DFT results

At the r2SCAN+D3(BJ)-ATM level, ZnAl2O4 spinel (space group Fd-3m) (-3% biaxial strain in the (110) plane) shows a V/N of 9.0 Å^3/atom. In experiments on unstrained ZnAl2O4 (Fd-3m), the volume is 9.44 Å³/atom (diffraction).
According to HISS, Al<sub>3</sub>N<sub>2</sub>P (space group #156) has a minimum optical phonon frequency ω<sub>min</sub> at the Γ point (imaginary modes negative) of 77.89 1/cm.